Simulation summary

We ran HSE06+D3(BJ) on 1T-platinum disulfide and found that its calculated band gap is 1.13 eV. When it is measured, the band gap is 0.7 eV (powder, quoted from Hulliger). When orthorhombic Ca2CdBi2(100) surface in #36 (film 7.1 angstroms in thickness) is calculated with vdW-DF2, the calculated band gap is 0.15 eV. When the (010) surface of Zr2Co2Al in Immm (15.6 Å film) is calculated with hybrid DFT (HSE06), the calculated band gap is 0.00 eV. When tetragonal tin dioxide in #137 is calculated with HSE12, the calculated band gap is 3.24 eV. Experiment gives SnO2 (P42/mnm) a band gap of 3.5 eV (n-type electrode). We ran DFT (r2SCAN) on tetragonal CdSn4Se5 in #139 and found that its calculated band gap is 0.00 eV. We ran DFT (LDA) on tetragonal Rh5Pd in #123 and found that its calculated band gap is 0.00 eV. We ran hybrid DFT (HSE06) on the (100) surface of Pt4NiCu5 in C2/m (13.0 Å film) and found that its calculated band gap is 0.00 eV. We ran BEEF-vdW on tetragonal BaSr2Lu2O5Te in #107 and found that its calculated band gap is 2.30 eV.